Simulation summary

crystal	symmetry	system	observed	functional	remark	result
PbZrO3	Pm-3m, No. 221	lattice fixed to that of PbTiO3	-	DFT-PBEsol	-	shear modulus (Hill average) 115.9 GPa; Young's modulus (Hill average) 309.8 GPa; elastic constant C11 609.5 GPa; elastic constant C12 169.9 GPa; elastic constant C44 73.23 GPa
Ba2N	R-3m	-	-	rSCAN	-	density of states within about 0.2 eV of the Fermi level 0.516 states/eV per atom; mean Fermi velocity 3.165 10⁵ m/s
Pb2SbCl	P3m1	-	-	DFT-HSE06	-	computed band gap 0.62 eV
Ca2RhO4	Cmce	-	-	rSCAN	-	computed band gap 0.00 eV
ZrO2	Pbcn	-	ZrO2 (P21/c): volume 11.73 Å³/atom (298 K, diffraction)	MACE-MPA-0 (machine-learned potential)	-	volume 13.0 Å³ per atom
Al3P2As	Cc	-	-	DFT-PBEsol	-	volume 21.2 Å³ per atom
ordered Cd0.5Zn0.5S	P3m1, No. 156	ε_biax = +1.5% in the (11-20) plane	-	Stillinger-Weber (force field)	-	volume 22.6 Å³ per atom
GaAl4Sb5	R3m	+1.5% biaxial strain in the (0001) plane	-	DFT (LDA)	-	hole mass (harmonic mean over directions) 0.135 m_e; energy relative to the unstrained cell 4.848 meV/atom; mean in-plane stress, positive in tension 1.786 GPa
ordered Sc0.8Ga0.2N	I4/mmm, No. 139	lattice fixed to that of Sc4InN5	-	DFT-PBE	doubtful: the gap is so narrow that the bands may be inverted	hole mass (harmonic mean over directions) 0.355 m_e
Ni3Fe	Fm-3m, No. 225	-	Fe0.25Ni0.75 (Pm-3m): saturation moment per atom 1.22 μB (single crystal, 300 K, atomically ordered, volume magnetization)	DFT-PBE	-	net moment 1.12 μB per atom
Li8CoO6	P63cm, No. 185	[0001] axis strained uniaxially by +2%	-	DFT-PBE	-	largest spin moment on one atom 0.705 μB
ordered NaMg0.5Hg0.5	P63/mmc, No. 194	-	-	DFT (LDA)	-	density of states within about 0.2 eV of the Fermi level 0.483 states/eV per atom; shear modulus (Hill average) 7.22 GPa; Young's modulus (Hill average) 19.83 GPa; elastic constant C11 40.71 GPa; elastic constant C12 30.40 GPa; elastic constant C13 16.24 GPa
wurtzite InP	-	-	InP (P63mc): band gap 1.42 eV (nanostructure, 300 K, photoluminescence)	DFT-HSE06	-	computed smallest direct gap 1.564 eV
Ge7Si5	Cm, No. 8	-	-	GFN1-xTB (tight binding)	-	volume 23.3 Å³ per atom
Ba3Mg2Hf3Sb10	Amm2, No. 38	-	-	DFT-PBE	-	lattice constant a 6.563 Å; lattice constant b 16.60 Å; lattice constant c 9.359 Å; density 7.210 g/cm³; mean distance to the nearest neighbour 3.004 Å
SrNi5	P6/mmm, No. 191	-	-	PET-OMat-S (machine-learned potential)	-	shear modulus (Hill average) 55.41 GPa; Young's modulus (Hill average) 143.0 GPa; elastic constant C11 167.2 GPa; elastic constant C12 76.88 GPa; elastic constant C13 80.79 GPa; elastic constant C33 224.9 GPa
Na2CoGeO4	Pmn21	+2% biaxial strain in the (100) plane, other dimensions held	-	DFT-PBEsol	doubtful	energy relative to the unstrained cell 5.063 meV/atom
Ni3Te2	P21/m, No. 11	ε_biax = +0.5% in the (001) plane	-	DFT-PBEsol	-	longest distance from Ni to its first shell of neighbours 2.685 Å; strain normal to the (001) plane -0.411 %
Al6P2As3Sb	Cm	-	-	DFT-PBEsol	-	volume 22.9 Å³ per atom
TeF4	P212121, No. 19	-	-	DFT-r2SCAN	-	computed band gap 4.30 eV
zinc-blende VN	-	-	VN (Fm-3m): formation enthalpy -217.2 kJ/mol (298 K)	DFT-PBEsol	-	energy of formation -1.01 eV per atom
ordered Ga0.5Al0.5N	P3m1, No. 156	-	-	DFT-PBEsol	-	computed band gap 2.74 eV
cubic RbPbI3	Pm-3m	-	-	DFT-r2SCAN	-	mean electron mass 0.18 electron masses
MoSSe	P-6m2, No. 187	[1-100] axis strained uniaxially by -1.6%	MoSSe (Janus 2H-type monolayer, P3m1): highest zone-centre phonon 441 cm⁻¹ (monolayer, 298 K, Raman)	PBE+D3(BJ)	without LO-TO splitting	top optical phonon 459 cm⁻¹
FePtCo6	P4/mmm	-	-	DFT-PBEsol	-	energy of formation 0.00 eV per atom
HfSiO4	Cmmm, No. 65	under 4.5 GPa pressure	HfSiO4 (I41/amd) at ambient pressure: volume 10.73 Å³/atom (diffraction)	MACE-MPA-0 (machine-learned potential)	-	volume 10.0 Å³ per atom
AuCuIn2Sn4	P-3m1, No. 164	ε_biax = -1.6% in the (10-10) plane	-	DFT-r2SCAN	-	lattice constant c 11.53 Å; density 8.127 g/cm³; mean distance to the nearest neighbour 2.783 Å; shortest distance from Au to its first shell of neighbours 2.824 Å; longest distance from Au to its first shell of neighbours 2.981 Å; strain normal to the (10-10) plane 1.798 %
zinc-blende HfC	-	-	-	WC	-	volume 15.6 Å³ per atom
Tl2Mn4O9	C2/m	-	-	PBE+U	-	net moment 0.81 μB per atom
ordered In0.4Ga0.6N	R3m, No. 160	-	-	SevenNet-l3i5+D3(BJ) (machine-learned potential)	-	volume 13.2 Å³ per atom
Rb4PtPdF12	R-3m, No. 166	ε_biax = -0.8% in the (0001) plane	-	DFT-PBE	-	lattice constant a 6.190 Å; lattice constant c 30.79 Å; density 4.248 g/cm³; mean distance to the nearest neighbour 2.213 Å; shortest distance from F to its first shell of neighbours 1.949 Å; longest distance from F to its first shell of neighbours 1.968 Å
Pb2TiHfO6	P4/mmm	-	-	DFT-PBEsol	doubtful	mean electron mass 0.75 electron masses